Computed values

When a sheet of GaS (+1.2% biaxial strain in its plane) is calculated with r2SCAN+SOC, the lowest q = 0 optical phonon frequency ν_opt (minus sign if imaginary) is 73.54 cm^-1.
We ran WC on Hf₂N [No. 136] and found that its DOS within ~0.2 eV of EF is 0.418 states/eV per atom.
We ran PBE on La₂O₂Se [No. 164] (ε_biax = -3% in the (0001) plane) and found that its out-of-plane strain normal to (0001) is 2.499 %.
When TaNbCN [No. 160] is calculated with r2SCAN+rVV10, the DOS within ~0.2 eV of EF is 0.268 states/eV per atom and the Fermi velocity averaged over the Fermi surface is 8.268 10⁵ m/s.
We ran LDA on Ru₂PS [No. 25] and found that its cell length a is 2.878 Å, its unit-cell parameter b is 3.108 Å, its c-axis lattice parameter is 6.215 Å, its theoretical density is 7.920 g/cm³ and its average nearest-neighbour interatomic distance is 2.347 Å.
We ran WC+SOC on CoPdSi₄ [No. 123] and found that its theoretical band-gap energy is 0.00 eV.
When NaBiO₃ [No. 161] (initial space group R3c) is calculated with r2SCAN (remark: doubtful), the c-axis lattice parameter is 14.17 Å.
When ZrSiC₂ [No. 8] is calculated with PBE, the theoretical minimum direct band gap is 0.464 eV.
When rutile SnO₂ [No. 136] (+1.6% uniaxial deformation along [001], cell otherwise fixed) is calculated with HSE06, the theoretical band-gap energy is 2.59 eV. Experimentally, unstrained SnO2 (P42/mnm) has a band gap of 3.6 eV (bulk).
We ran PBEsol on wurtzite BeO (uniaxial strain ∥ [112̄0]: +1%) and found that its static dielectric constant κ is 7.2. As measured, unstrained BeO (P63mc) has a static permittivity of 6.6 (at 10 GHz).
When ordered In₀.₅Ga₀.₅N [No. 122] is calculated with WC, the theoretical minimum direct band gap is 0.342 eV. In the lab, In0.5Ga0.5N (alloy, wurtzite, P63mc) shows a band gap of 1.75 eV (film, 295 K, optical absorption).
We ran B3LYP on CdVO₃ [No. 63] (starting from the Cmcm structure) and found that its total magnetic moment per atom is 0.20 Bohr magnetons per atom. Experiment gives CdVO3 (Pnma) a net moment of 0.2 μB/atom (roughly, at 2 K, by SQUID magnetometry, on a polycrystal).
We ran MACE-MPA-0 (machine-learned potential) on HfZrTi₂O₈ [No. 25] and found that its volume per atom is 10.3 Å³/atom.
We ran rev-vdW-DF2 on RuO₄ [No. 15] (under 4 GPa pressure) and found that its volume per atom is 12.9 Å³/atom.
We ran HSE06@PBE on InGaAl2O6 [R3] (+2% biaxial strain in the (0001) plane) and found that its theoretical band-gap energy is 4.22 eV.
When MnFe₂Pt₃Ni₆ [No. 25] (ε_biax = +1.2% in the (100) plane) is calculated with LAK, the theoretical band-gap energy is 0.00 eV.